Simulation summary

* intermetallic Hf4Pt2In5 (space group P2/m), biaxial ε∥ = -1.5%, (001) plane: r²SCAN mean atomic volume 20.7 Å3/atom
* barium tantalum iridium oxide (BaTaIrO6) (space group P312): PBEsol mean atomic volume 15.4 Å3/atom
* MnAl5 (space group P-62m): r²SCAN mean atomic volume 14.0 Å3/atom
* KGaSiS4 (space group I-4): BEEF-vdW mean atomic volume 25.9 Å3/atom
* Al4BP5 (space group R3m): r²SCAN mean atomic volume 18.9 Å3/atom
* Al1 In3 P2 Sb2 (space group P3m1), biaxial ε∥ = -0.5%, (10-10) plane: PBEsol mean atomic volume 28.2 Å3/atom
* SrCu2O3 (space group Pmmn), at 20 GPa: r²SCAN mean atomic volume 11.3 Å3/atom
* aluminum selenide (Al2Se3) (space group Pna2_1), uniaxial strain ε = +0.8% along [100]: r²SCAN mean atomic volume 22.1 Å3/atom [lab value: unstrained Al2Se3 (Cc): volume 24.63 Å³/atom (diffraction)]
* Ti2PSb (space group P63/mmc), -1% uniaxial strain along [11-20]: HSE12s mean atomic volume 17.5 Å3/atom
* L10 PtMn, uniaxial strain ε = +2.25% along [100]: HSE06 mean atomic volume 15.4 Å3/atom [lab value: unstrained PtMn (P4/mmm): volume 14.66 Å³/atom (diffraction)]
* intermetallic Nb6NiCu (space group Pm-3): r²SCAN mean atomic volume 16.4 Å3/atom
* strontium bismuth titanium oxide (SrBi2TiO6) (space group R3), at p = 6 GPa: MACE-MPA-0 (machine-learned potential) mean atomic volume 14.5 Å3/atom
* cadmium beryllium zinc sulfide (CdBeZn2S4) (space group I-42m): r²SCAN mean atomic volume 19.4 Å3/atom
* Ba1 P1 Ru2 Si1 (space group I4mm), uniaxial strain ε = -3% along [001]: OFR2 mean atomic volume 19.3 Å3/atom
* Cs2Rb2KCuSb2 (space group R-3m): PBEsol mean atomic volume 39.6 Å3/atom
* Co2Pd8Ga (space group C2/m): PBEsol mean atomic volume 13.9 Å3/atom